DFT results

MgAl2O4 spinel (-3% (110) biaxial strain) was studied in PET-OMAD-S (machine-learned potential), where its average κ_L at 300 K equals 36.73 W/m·K and its Tr(κ_L)/3 at 300 K with zero isotopic mass variance equals 37.24 W/m·K. Measurements on unstrained MgAl2O4 (Fd-3m) find a thermal conductivity of 15 W/(m K) (ceramic).
Within PET-OMAD-S (machine-learned potential), cubic Ca5Mg3Si4 (space group P-43m) is found to have an average κ_L at 300 K of 3.046 W/m·K and a Tr(κ_L)/3 at 300 K with zero isotopic mass variance of 3.074 W/m·K.
zircon-type HfSiO4 was studied in PET-MAD-S 1.6 (machine-learned potential), where its average κ_L at 300 K equals 21.00 W/m·K, its κ_lat ⊥ c at 300 K equals 19.00 W/m·K, its c-axis κ_lat at 300 K equals 25.02 W/m·K and its Tr(κ_L)/3 at 300 K with zero isotopic mass variance equals 21.17 W/m·K. Experimentally, HfSiO4 (I41/amd) has a thermal conductivity of 11 W/(m K) (polycrystal, 295 K) and a thermal conductivity of 13.3 W/(m K) (polycrystal, 97.6% dense, 303 K, laser flash and hot disk).
Within PET-OMAD-S (machine-learned potential), hexagonal Ga2O3 (space group P6_3/mmc) is found to have an average κ_L at 300 K of 6.126 W/m·K, a κ_lat ⊥ c at 300 K of 6.004 W/m·K, a c-axis κ_lat at 300 K of 6.371 W/m·K and a Tr(κ_L)/3 at 300 K with zero isotopic mass variance of 6.156 W/m·K. When Ga2O3 (β, C2/m) is measured, the thermal conductivity is 0.2 W/(cm K) and the thermal conductivity is 21 W/(m K).
GaAl2P3 (space group Imm2) (+1% uniaxial strain along [100]) was studied in PET-OMat-S+D3(BJ) (machine-learned potential), where its average κ_L at 300 K equals 40.48 W/m·K and its Tr(κ_L)/3 at 300 K with zero isotopic mass variance equals 41.38 W/m·K.
Within DFT (r2SCAN), CdTe is found to have an average κ_L at 300 K of 6.616 W/m·K and a Tr(κ_L)/3 at 300 K with zero isotopic mass variance of 6.766 W/m·K. As measured, it has a thermal conductivity of 5.85 W/(m K) (sphalerite, 300 K).
orthorhombic Hg5SeTe4 (space group Imm2) was studied in DFT (PBEsol) (remark: doubtful), where its average κ_L at 300 K equals 1.240 W/m·K and its Tr(κ_L)/3 at 300 K with zero isotopic mass variance equals 1.242 W/m·K. In experiments on HgTe0.8Se0.2 (alloy, zincblende, F-43m), the thermal conductivity is 0.66 W/(m K) (polycrystal, 293 K, lattice part).
Within PET-OMat-S+D3(BJ) (machine-learned potential), AlGaP2 (space group P-4m2) (4 + 4 superlattice) is found to have an average κ_L at 300 K of 42.12 W/m·K, a κ_lat ⊥ c at 300 K of 48.48 W/m·K, a c-axis κ_lat at 300 K of 29.41 W/m·K and a Tr(κ_L)/3 at 300 K with zero isotopic mass variance of 43.57 W/m·K.
hexagonal GeSiC2 (space group P-6m2) (uniaxially strained by +1% along [1-100]) was studied in PET-OMAD-S+D3(BJ) (machine-learned potential), where its average κ_L at 300 K equals 38.52 W/m·K, its κ_lat ⊥ c at 300 K equals 56.71 W/m·K, its c-axis κ_lat at 300 K equals 2.148 W/m·K and its Tr(κ_L)/3 at 300 K with zero isotopic mass variance equals 40.56 W/m·K.
Within PET-OMat-S (machine-learned potential), trigonal GaAl2As3 (space group P3m1) is found to have an average κ_L at 300 K of 35.98 W/m·K, a κ_lat ⊥ c at 300 K of 39.07 W/m·K, a c-axis κ_lat at 300 K of 29.80 W/m·K and a Tr(κ_L)/3 at 300 K with zero isotopic mass variance of 36.36 W/m·K.
tetragonal Zn2SeS (space group P-4m2) (periodic 2/2 multilayer) was studied in DFT (PBEsol) (remark: doubtful), where its average κ_L at 300 K equals 16.03 W/m·K.
Within DFT (PBEsol), trigonal SrSc2HfO6 (space group P-3m1) (remark: doubtful) is found to have an average κ_L at 300 K of 4.050 W/m·K, a κ_lat ⊥ c at 300 K of 4.547 W/m·K, a c-axis κ_lat at 300 K of 3.056 W/m·K and a Tr(κ_L)/3 at 300 K with zero isotopic mass variance of 4.054 W/m·K.
Within DFT (r2SCAN), hexagonal NaO (space group P6_3/mmc) is found to have an average κ_L at 300 K of 3.805 W/m·K, a κ_lat ⊥ c at 300 K of 4.361 W/m·K, a c-axis κ_lat at 300 K of 2.692 W/m·K and a Tr(κ_L)/3 at 300 K with zero isotopic mass variance of 3.806 W/m·K.
Within PET-MAD-S 1.6 (machine-learned potential), wurtzite ZnSe (space group P6_3mc) is found to have an average κ_L at 300 K of 19.33 W/m·K, a κ_lat ⊥ c at 300 K of 18.97 W/m·K, a c-axis κ_lat at 300 K of 20.05 W/m·K and a Tr(κ_L)/3 at 300 K with zero isotopic mass variance of 20.51 W/m·K. Measurements on ZnSe (F-43m) find a thermal conductivity of 19 W/(m K) (300 K) and a thermal conductivity of 0.19 W/(cm K) (298 K).
trigonal ZnCdSe2 (space group P3m1) (periodic 3/3 multilayer) was studied in DFT (PBEsol), where its average κ_L at 300 K equals 4.296 W/m·K, its κ_lat ⊥ c at 300 K equals 4.694 W/m·K, its c-axis κ_lat at 300 K equals 3.499 W/m·K and its Tr(κ_L)/3 at 300 K with zero isotopic mass variance equals 4.400 W/m·K.
monoclinic GeSi2 (space group P2/m) was studied in PET-MAD-S 1.6 (machine-learned potential), where its average κ_L at 300 K equals 48.87 W/m·K and its Tr(κ_L)/3 at 300 K with zero isotopic mass variance equals 54.64 W/m·K.
hexagonal AgAuAl2O4 (space group P-6m2) (uniaxially strained by +2% along [0001]) was studied in PET-OMat-S (machine-learned potential), where its average κ_L at 300 K equals 26.18 W/m·K, its κ_lat ⊥ c at 300 K equals 30.34 W/m·K, its c-axis κ_lat at 300 K equals 17.86 W/m·K and its Tr(κ_L)/3 at 300 K with zero isotopic mass variance equals 26.35 W/m·K.
Within DFT (PBEsol), cubic Ba2ZrSnO6 (space group Fm-3m) is found to have an average κ_L at 300 K of 6.213 W/m·K and a Tr(κ_L)/3 at 300 K with zero isotopic mass variance of 6.264 W/m·K.
Within PET-OMat-S (machine-learned potential), 3C-AlN (uniaxially strained by +1.5% along [111]) is found to have an average κ_L at 300 K of 252.4 W/m·K, a κ_lat ⊥ c at 300 K of 256.6 W/m·K, a c-axis κ_lat at 300 K of 244.1 W/m·K and a Tr(κ_L)/3 at 300 K with zero isotopic mass variance of 252.8 W/m·K. Experiment gives unstrained AlN (P63mc) a thermal conductivity of 180 W/(m K) (ceramic, sintered) and a thermal conductivity of 285 W/(m K) (300 K). Experiment gives unstrained AlN (phase not stated) a thermal conductivity of 180 W/(m K) (ceramic, sintered with 8% Y2O3, yttrium aluminate second phase).
trigonal In2GaN3 (space group P-3m1) (external pressure of 10 GPa) was studied in PET-MAD-S 1.6 (machine-learned potential), where its average κ_L at 300 K equals 8.875 W/m·K, its κ_lat ⊥ c at 300 K equals 8.223 W/m·K, its c-axis κ_lat at 300 K equals 10.18 W/m·K and its Tr(κ_L)/3 at 300 K with zero isotopic mass variance equals 8.899 W/m·K.
monoclinic HfSnO4 (space group C2/m) was studied in PET-OMat-S (machine-learned potential), where its average κ_L at 300 K equals 13.35 W/m·K and its Tr(κ_L)/3 at 300 K with zero isotopic mass variance equals 13.47 W/m·K.
Al6PAs5 (space group P-4m2) (at 4 GPa) was studied in PET-OMat-S (machine-learned potential), where its average κ_L at 300 K equals 45.23 W/m·K, its κ_lat ⊥ c at 300 K equals 48.89 W/m·K, its c-axis κ_lat at 300 K equals 37.90 W/m·K and its Tr(κ_L)/3 at 300 K with zero isotopic mass variance equals 45.23 W/m·K.
Within DFT (PBEsol), ScGaAl2N4 (space group Cmmm) (remark: doubtful: two programs disagree under PBEsol) is found to have an average κ_L at 300 K of 15.29 W/m·K and a Tr(κ_L)/3 at 300 K with zero isotopic mass variance of 15.37 W/m·K.
Within PET-OMAD-S (machine-learned potential), tetragonal HfO2 (space group P4_2/nmc) is found to have an average κ_L at 300 K of 4.063 W/m·K, a κ_lat ⊥ c at 300 K of 4.221 W/m·K, a c-axis κ_lat at 300 K of 3.745 W/m·K and a Tr(κ_L)/3 at 300 K with zero isotopic mass variance of 4.066 W/m·K. When HfO2 (monoclinic, P21/c) is measured, the thermal conductivity is 1.67 W/(m K) (311 K). When HfO2 (phase not stated) is measured, the thermal conductivity is 1.14 W/(m K) (298 to 698 K).